Al<sub>5</sub>Cu<sub>2</sub>Ni<sub>2</sub>Rh (#99), (001) in-plane biaxial strain of +0.5% by SevenNet-l3i5 (machine-learned potential) => atomic volume 12.9 Å^3/atom
FeGe<sub>2</sub> (#123), antiferromagnetic order between adjacent (100) planes by r2SCAN meta-GGA => atomic volume 14.7 Å^3/atom
Si<sub>2</sub>C<sub>3</sub> (#74), (010) in-plane biaxial strain of +1.6% by r²SCAN+D3(BJ)-ATM => atomic volume 11.3 Å^3/atom
zinc blende BeS (#216), (111) in-plane biaxial strain of -1.5% by optPBE-vdW => atomic volume 14.3 Å^3/atom
Co<sub>2</sub>Ti<sub>2</sub>SiGe (#11), at 8 GPa by HSE06 hybrid DFT => atomic volume 12.5 Å^3/atom
BaSb<sub>3</sub> (#14), (001) in-plane biaxial strain of -1.2% by DFT (PBEsol) => atomic volume 34.3 Å^3/atom
MnGeN<sub>2</sub> (#166) by r2SCAN meta-GGA (remark: not the ground state) => atomic volume 10.7 Å^3/atom
NiPd<sub>2</sub>CuFe<sub>4</sub> (#123) by MACE-MPA-0 (machine-learned potential) => atomic volume 12.8 Å^3/atom
Ge2BiSbTe6 (Cm) by r2SCAN meta-GGA => atomic volume 32.4 Å^3/atom
Mn<sub>4</sub>N (#221), -1.6% [111] uniaxial strain by HSE06 hybrid DFT (remark: doubtful) => atomic volume 13.4 Å^3/atom; vs measured: unstrained Mn4N (Pm-3m): volume = 11.57 Å³/atom (diffraction)
PdPtNi<sub>4</sub>Mn<sub>2</sub> (#47), (001) in-plane biaxial strain of +2.25% by r2SCAN meta-GGA => atomic volume 12.8 Å^3/atom
SnSeTe (#12) by DFT-LDA => atomic volume 27.0 Å^3/atom
Fe7Ni (Cmmm) by EAM (force field) => atomic volume 11.7 Å^3/atom
Sr3MgO (Pm-3m) by DFT (PBEsol) => atomic volume 28.9 Å^3/atom
rock salt MgS by PET-OMAD-S (machine-learned potential) => atomic volume 17.4 Å^3/atom; vs measured: volume = 17.61 Å³/atom (diffraction)
Ir<sub>4</sub>FeLa<sub>2</sub>Ge<sub>3</sub> (#115) by r2SCAN meta-GGA (remark: not the ground state) => atomic volume 18.5 Å^3/atom
alpha-CF<sub>4</sub> (#15), (001) in-plane biaxial strain of +1% by r²SCAN+D3(BJ) => atomic volume 12.8 Å^3/atom; vs measured: unstrained CF4 (C2/c): volume = 13.28 Å³/atom (diffraction)
Bi<sub>2</sub>In<sub>3</sub>AgAu<sub>3</sub> (#20) by DFT (PBEsol) => atomic volume 24.5 Å^3/atom
Sn<sub>2</sub>Au<sub>5</sub>Cu<sub>5</sub> (#3), at 10 GPa by SevenNet-l3i5 (machine-learned potential) => atomic volume 15.3 Å^3/atom
A15 AuV<sub>3</sub> (#223), +0.5% [001] uniaxial strain by r2SCAN meta-GGA => atomic volume 14.3 Å^3/atom; vs measured: unstrained AuV3 (Pm-3m): volume = 15.57 Å³/atom (diffraction)
HgZn2Te3 (Imm2) by PET-OMAD-S (machine-learned potential) => atomic volume 30.0 Å^3/atom
CuMnS<sub>2</sub> (#166) by DFT (PBEsol) => atomic volume 15.7 Å^3/atom
CO2 (C2/c), at 1.5 GPa by SevenNet-l3i5+D3(BJ) (machine-learned potential) => atomic volume 13.3 Å^3/atom; vs measured: CO2 (Pa-3) at ambient pressure: volume = 14.82 Å³/atom (150 K, diffraction)
Y3Te2S2 (C2/m) by DFT (PBEsol) => atomic volume 28.6 Å^3/atom